At the LDA level, Cu3PSe4 (space group P-43m, #215) shows a lowest q = 0 optical phonon frequency ν_opt (minus sign if imaginary) of 61.62 1/cm. According to r2SCAN, B2Co3Y (space group P6/mmm, #191) has a DOS within ~0.2 eV of E_F of 0.517 states/eV per atom. According to PBEsol, CaHe2HfF6 (space group Fm-3m) (remark: doubtful) has an average electron effective mass of 2.18 mₑ. At the HSE06+D3(BJ) level, S4Se4Sn3Zr (space group P3m1, #156) shows a formation energy per atom of -0.8 eV per atom. At the vdW-DF-C09 level, SrMoF6 (space group I4/m) (+2% uniaxial strain along [110], other dimensions held) shows a DOS within ~0.2 eV of E_F of 0.975 states/eV per atom, a DOS spin polarization near E_F of 100 % and a highest spin moment of any atom of 1.618 Bohr magnetons. At the HSE06 level, KLiO6Ta2 (space group Pmm2, #25) shows an atomic volume of 13 A^3/atom. According to TM, MoRuSi (space group I4mm, #107) has an atomic volume of 13 A^3/atom. At the LDA level, B4LuY3 (space group Cm, #8) (+1.6% equibiaxial strain in (001), other strain components zero) shows a DOS within ~0.2 eV of E_F of 0.669 states/eV per atom. At the PBEsol level, Sc3SbSe2 (space group Immm) (at 0.5 GPa) (remark: without LO-TO splitting) shows a highest-frequency Γ mode without LO–TO splitting of 284 1/cm. According to PBEsol, AlLaO3 (space group Imma, #74) (using the YAlO3 cell parameters) has a calculated smallest direct gap of 3.703 eV. In experiments on unstrained AlLaO3 (rhombohedral perovskite, R-3c), the band gap is 5.5 eV (single crystal, 300 K, VUV optical absorption). At the HISS level, Mg2Pb2SnS5 (space group R3m) (+1.2% uniaxial strain along [0001]) shows an atomic volume of 23 A^3/atom. At the PET-MAD-S 1.6 (machine-learned potential) level, Ag3PSe4 (space group Pmn2_1, #31) shows an atomic volume of 24 A^3/atom. At the PBEsol level, SnHg2Se2Te (space group Imm2) shows a crystallographic density D_x of 7.977 g/cc, an average nearest-neighbour interatomic distance of 2.737 Å, a unit cell dimension a of 4.432 Å, a b-axis length of 16.25 Å, a lattice parameter c of 4.657 Å and an average nearest-neighbor distance at the 4-coordinate Sn site of 2.919 Å. According to r2SCAN, C3N2V6 (space group C2/m, #12) has a room-temperature resistivity of 41 uOhm cm. At the r2SCAN level, In4PSb3 (space group R3m, #160) (using the Ga4PSb3 cell parameters) (remark: without LO-TO splitting) shows a highest-frequency Γ mode without LO–TO splitting of 365 1/cm. According to r2SCAN, Ga3In3P4Sb2 (space group Cm, #8) has an orientationally averaged effective hole mass (harmonic average) of 0.162 mₑ, a highest Γ-point phonon frequency of the simulation cell of 342.9 1/cm and an enthalpy of mixing ΔH_mix from the Cm end members InGaP2 and InGaSb2 of 47.56 meV atom⁻¹.